CuFFeH2O3 (Cc, #9) / r2SCAN / volume: 8.5 Å³ per atom
Cd(OH)2·3H2O (C2, #5) / r²SCAN+rVV10 / volume: 8.2 Å³ per atom
GeNa2O3 (Cmc2_1, #36) / r2SCAN / volume: 13.8 Å³ per atom [experiment: volume = 13.78 Å³/atom (diffraction)]
cesium manganese vanadium oxide (CsMnVO4) (F-43m, #216) / r²SCAN+U / volume: 22.3 Å³ per atom
thallium tantalum sulfide (TlTaS3) (Pnma, #62) / r2SCAN / volume: 23.8 Å³ per atom [experiment: volume = 22.97 Å³/atom (diffraction)]
lithium technetium chloride (Li2TcCl6) (R-3, #148) / r²SCAN+rVV10 / volume: 21.1 Å³ per atom
AgCF3O3S (R3, #146) / r2SCAN / volume: 16.4 Å³ per atom [experiment: AgCF3O3S (R-3): volume = 14.78 Å³/atom (100 K, diffraction)]
Fe3Co2Ga (P4/mmm) / r2SCAN / volume: 11.8 Å³ per atom
BBe2F2HO3 (R32, #155) / HSE06 / volume: 12.1 Å³ per atom
lutetium aluminum carbide (LuAl3C3) (P6_3/mmc, #194) / r2SCAN / volume: 12.1 Å³ per atom
silver telluride (Ag17Te2) (P-1, #2) / r²SCAN+rVV10 / volume: 19.5 Å³ per atom
Na2Ag2O3 (C2/m) / r2SCAN / volume: 15.0 Å³ per atom
barium hafnium selenide (BaHfSe3) (Pnma, #62) / r²SCAN+rVV10 / volume: 27.1 Å³ per atom
Cu3BrCl2 (Cmc21) / r²SCAN+rVV10 / volume: 19.9 Å³ per atom
Gd6PdAl3 intermetallic (Immm, #71) / r2SCAN / volume: 26.6 Å³ per atom
neptunium cobalt silicide (NpCoSi) (Pnma, #62) / r2SCAN / volume: 16.5 Å³ per atom